According to Boltzmann equation in r2SCAN, ordered In0.5Ga0.5N (Pmc21) has a share of the lattice thermal conductivity that is tunnelling between modes at 300 K by the Boltzmann equation in r2SCAN of 0.00 %, a ratio of the best direction's lattice thermal conductivity to the worst's at 300 K by the Boltzmann equation in r2SCAN of 1.40, a lattice thermal conductivity in its worst direction at 300 K by the Boltzmann equation in r2SCAN of 62.54 W/(m K), a mean width of the phonons, as a share of their frequency, in r2SCAN at 300 K of 0.3 % and a mean lattice thermal conductivity in r2SCAN at 300 K of 73.38 W/(m K). According to Boltzmann equation in r2SCAN+rVV10, 2H-WSe2 (P63/mmc) has a share of the lattice thermal conductivity that is tunnelling between modes at 300 K by the Boltzmann equation in r2SCAN of 0.08 %, a ratio of the best direction's lattice thermal conductivity to the worst's at 300 K by the Boltzmann equation in r2SCAN of 21.05, a lattice thermal conductivity in its worst direction at 300 K by the Boltzmann equation in r2SCAN of 2.74 W/(m K), a mean width of the phonons, as a share of their frequency, at 300 K by the Boltzmann equation in r2SCAN of 0.21 %, a mean lattice thermal conductivity at 300 K by the Boltzmann equation in r2SCAN of 39.35 W/(m K) and a mean lattice thermal conductivity in r2SCAN with dispersion forces at 300 K in grains of 20 nm of 5.81 W/(m K). In the lab, it shows a thermal conductivity of 40 W/(m K) (in the basal plane, 295 K, time-domain thermoreflectance). According to Boltzmann equation in r2SCAN, InVO4 (Cmcm) has a share of the lattice thermal conductivity that is tunnelling between modes at 300 K by the Boltzmann equation in r2SCAN of 1.79 %, a ratio of the best direction's lattice thermal conductivity to the worst's at 300 K by the Boltzmann equation in r2SCAN of 1.61, a lattice thermal conductivity in its worst direction at 300 K by the Boltzmann equation in r2SCAN of 9.26 W/(m K), a mean width of the phonons, as a share of their frequency, at 300 K by the Boltzmann equation in r2SCAN of 1.53 %, a mean lattice thermal conductivity at 300 K by the Boltzmann equation in r2SCAN of 11.89 W/(m K) and a mean lattice thermal conductivity in r2SCAN at 300 K in grains of 20 nm of 3.62 W/(m K). At the Boltzmann equation in r2SCAN level, Zr3SnO8 (P-43m) shows a share of the lattice thermal conductivity that is tunnelling between modes at 300 K by the Boltzmann equation in r2SCAN of 16.07 %, a ratio of the best direction's lattice thermal conductivity to the worst's at 300 K by the Boltzmann equation in r2SCAN of 1.00, a lattice thermal conductivity in its worst direction at 300 K by the Boltzmann equation in r2SCAN of 4.17 W/(m K), a mean width of the phonons, as a share of their frequency, at 300 K by the Boltzmann equation in r2SCAN of 3.52 % and a mean lattice thermal conductivity in r2SCAN at 300 K of 4.17 W/(m K). According to Boltzmann equation in r2SCAN+rVV10, Ga2SiTe (I-42d) has a share of the lattice thermal conductivity that is tunnelling between modes at 300 K by the Boltzmann equation in r2SCAN of 0.82 %, a ratio of the best direction's lattice thermal conductivity to the worst's at 300 K by the Boltzmann equation in r2SCAN of 1.15, a lattice thermal conductivity in its worst direction at 300 K by the Boltzmann equation in r2SCAN of 11.13 W/(m K), a mean width of the phonons, as a share of their frequency, in r2SCAN with dispersion forces at 300 K of 0.6 % and a mean lattice thermal conductivity at 300 K by the Boltzmann equation in r2SCAN of 12.21 W/(m K). At the Boltzmann equation in r2SCAN+rVV10 level, Ga2Te2Se (Cc) shows a share of the lattice thermal conductivity that is tunnelling between modes at 300 K by the Boltzmann equation in r2SCAN of 1.86 %, a ratio of the best direction's lattice thermal conductivity to the worst's at 300 K by the Boltzmann equation in r2SCAN of 1.59, a lattice thermal conductivity in its worst direction at 300 K by the Boltzmann equation in r2SCAN of 3.05 W/(m K), a mean width of the phonons, as a share of their frequency, at 300 K by the Boltzmann equation in r2SCAN of 1.26 % and a mean lattice thermal conductivity at 300 K by the Boltzmann equation in r2SCAN of 3.85 W/(m K). At the Boltzmann equation in r2SCAN level, Zn2HfO4 (C2/m) shows a share of the lattice thermal conductivity that is tunnelling between modes at 300 K by the Boltzmann equation in r2SCAN of 2.03 %, a ratio of the best direction's lattice thermal conductivity to the worst's at 300 K by the Boltzmann equation in r2SCAN of 2.10, a lattice thermal conductivity in its worst direction at 300 K by the Boltzmann equation in r2SCAN of 8.01 W/(m K), a mean width of the phonons, as a share of their frequency, at 300 K by the Boltzmann equation in r2SCAN of 2.21 % and a mean lattice thermal conductivity at 300 K by the Boltzmann equation in r2SCAN of 12.36 W/(m K). According to Boltzmann equation in r2SCAN, TaRuSb (F-43m) has a share of the lattice thermal conductivity that is tunnelling between modes at 300 K by the Boltzmann equation in r2SCAN of 0.29 %, a ratio of the best direction's lattice thermal conductivity to the worst's at 300 K by the Boltzmann equation in r2SCAN of 1.00, a lattice thermal conductivity in its worst direction at 300 K by the Boltzmann equation in r2SCAN of 22.42 W/(m K), a mean width of the phonons, as a share of their frequency, at 300 K by the Boltzmann equation in r2SCAN of 0.49 % and a mean lattice thermal conductivity at 300 K by the Boltzmann equation in r2SCAN of 22.42 W/(m K). According to Boltzmann equation in r2SCAN, delafossite AgScO2 (R-3m) has a share of the lattice thermal conductivity that is tunnelling between modes at 300 K by the Boltzmann equation in r2SCAN of 0.77 %, a ratio of the best direction's lattice thermal conductivity to the worst's at 300 K by the Boltzmann equation in r2SCAN of 1.31, a lattice thermal conductivity in its worst direction at 300 K by the Boltzmann equation in r2SCAN of 21.08 W/(m K), a mean width of the phonons, as a share of their frequency, at 300 K by the Boltzmann equation in r2SCAN of 3.30 % and a mean lattice thermal conductivity in r2SCAN at 300 K of 23.2 W/(m K). According to Boltzmann equation in r2SCAN, chalcopyrite CdSiAs2 (I-42d) has a share of the lattice thermal conductivity that is tunnelling between modes at 300 K by the Boltzmann equation in r2SCAN of 1.53 %, a ratio of the best direction's lattice thermal conductivity to the worst's at 300 K by the Boltzmann equation in r2SCAN of 1.12, a lattice thermal conductivity in its worst direction at 300 K by the Boltzmann equation in r2SCAN of 7.04 W/(m K), a mean width of the phonons, as a share of their frequency, at 300 K by the Boltzmann equation in r2SCAN of 0.99 %, a mean lattice thermal conductivity at 300 K by the Boltzmann equation in r2SCAN of 7.60 W/(m K) and a mean lattice thermal conductivity in r2SCAN at 300 K in grains of 50 nm of 2.4 W/(m K). At the Boltzmann equation in r2SCAN level, Ag2ZnSiS4 (Pc) shows a share of the lattice thermal conductivity that is tunnelling between modes at 300 K by the Boltzmann equation in r2SCAN of 20.97 %, a ratio of the best direction's lattice thermal conductivity to the worst's at 300 K by the Boltzmann equation in r2SCAN of 1.10, a lattice thermal conductivity in its worst direction at 300 K by the Boltzmann equation in r2SCAN of 0.59 W/(m K), a mean width of the phonons, as a share of their frequency, at 300 K by the Boltzmann equation in r2SCAN of 4.20 % and a mean lattice thermal conductivity at 300 K by the Boltzmann equation in r2SCAN of 0.61 W/(m K). According to Boltzmann equation in r2SCAN, chalcopyrite-type LiPN2 has a share of the lattice thermal conductivity that is tunnelling between modes at 300 K by the Boltzmann equation in r2SCAN of 0.94 %, a ratio of the best direction's lattice thermal conductivity to the worst's at 300 K by the Boltzmann equation in r2SCAN of 1.11, a lattice thermal conductivity in its worst direction at 300 K by the Boltzmann equation in r2SCAN of 42.33 W/(m K), a mean width of the phonons, as a share of their frequency, at 300 K by the Boltzmann equation in r2SCAN of 0.51 % and a mean lattice thermal conductivity in r2SCAN at 300 K of 43.8 W/(m K).